Task: estimate the rev-vdW-DF2 result for a sheet of GeSb2SeTe3.
Answer: calculated smallest direct gap 0.739 eV

Task: estimate the HSE06@PBE result for SiO2 in Cmcm (+1% biaxial strain in the (100) plane, other dimensions held).
Answer: calculated smallest direct gap 7.222 eV
Measurements on unstrained SiO2 (P42/mnm) find an optical gap of 8.75 eV (single crystal, 290 K, optical absorption threshold).

Task: estimate the GW (G₀W₀@PBE) result for ScInN2 in P3m1.
Answer: calculated smallest direct gap 2.019 eV

Task: estimate the r2SCAN0 result for SnScGeSbSe5 in #156.
Answer: calculated smallest direct gap 1.652 eV